First-principles data

## Ge2 Pb1 Se4 Sn1 [Pm]
rVV10 results
theoretical electronic band gap: 0.5 eV

## ordered InTe0.5Se0.5 [C2/m]
LDA results
theoretical electronic band gap: 0.5 eV

## In3Ga2AsSb4 [R3m], (11-20) surface, 4.5 Å film
revPBE+D3(BJ) results
theoretical electronic band gap: 1.2 eV

## Be1 Mg1 O2 [P3m1], (11-20)-oriented surface, 4.5 Å thin film
HSE06@PBE results
theoretical electronic band gap: 4.9 eV

## Al2 Pd1 [Fm-3m], (311)-oriented surface, 8.9 Å thin film
GGA-PBEsol results
theoretical electronic band gap: 0.0 eV

## alpha-alumina, (0001)-oriented surface, 8.7 Å thin film
HSE06@PBE results
theoretical electronic band gap: 6.6 eV
measured: bulk Al2O3 (α, R-3c): band gap = 8.7 eV (single crystal)

## S8 Sn1 Zr3 [P-3m1], isolated sheet, thickness of 3 layers
optB86b-vdW results
theoretical electronic band gap: 0.0 eV

## S1 Se1 W1 [Cm], isolated sheet, thickness of 2 layers
LDA results
theoretical electronic band gap: 1.3 eV
measured: S1 Se1 W1 (P3m1): optical gap = 1.9 eV (film, 1 layer, 0 K, photoluminescence)

## pyrite FeS2 [Pa-3]
GLLB-SC results
theoretical electronic band gap: 1.3 eV

## TaNbP2 [Imm2], (100) surface, 6.6 Å film
GGA-PBE results
theoretical electronic band gap: 0.0 eV

## ordered In0.5Ga0.5S [R3m]
PBE+D3(BJ) results
theoretical electronic band gap: 0.9 eV

## N5 Sc4 Y1 [C2/m], (100)-oriented surface, 14.1 Å thin film
GGA-PBE results
theoretical electronic band gap: 0.3 eV

## actinium, thin (110)-oriented layer, approx. thickness 10 Å, La instead of the outermost Ac
GGA-PBEsol results
theoretical electronic band gap: 0.0 eV

## Al1 Ga2 In2 P5 [R3m], (11-20)-oriented surface, 7.9 Å thin film
revPBE+D3(BJ) results
theoretical electronic band gap: 1.4 eV

## fluorite-type strontium chloride
r²SCAN results
theoretical electronic band gap: 5.9 eV
measured: band gap = 7.5 eV

## Bi1 Sb3 Se2 Te4 [Cm]
HSE results
remark: doubtful: the gap is so narrow that the bands may be crossed or inverted
theoretical electronic band gap: 0.1 eV

## B1 calcium telluride, (001)-oriented surface, 15.7 Å thin film
HSE results
theoretical electronic band gap: 2.5 eV
measured: bulk CaTe (Fm-3m): optical gap = 4.1 eV

## Al1 Rh1 Th1 [P-62m], (10-10)-oriented surface, 12.3 Å thin film
GGA-PBEsol results
theoretical electronic band gap: 0.0 eV

## Cd4 S1 Se5 Zn2 [P1]
GGA-PBE results
theoretical electronic band gap: 0.7 eV

## Cl1 Cs6 I1 O2 [P-6m2], (11-20)-oriented surface, 16.2 Å thin film
SCAN results
theoretical electronic band gap: 1.6 eV

## ordered MgS0.8Te0.2 [I-4m2]
LDA results
theoretical electronic band gap: 1.6 eV

## Mo1 Ta1 W3 [Fmm2], (010)-oriented surface, 4.5 Å thin film
r²SCAN results
theoretical electronic band gap: 0.0 eV

## HfSiO4 [Cmmm], (010) surface, 9.7 Å film
BLYP results
theoretical electronic band gap: 1.2 eV
measured: bulk HfSiO4 (amorphous): band gap = 6.0 eV

## ordered AlP0.6As0.4 [Imm2], (100)-oriented surface, 3.9 Å thin film
HSE06@PBE results
theoretical electronic band gap: 2.9 eV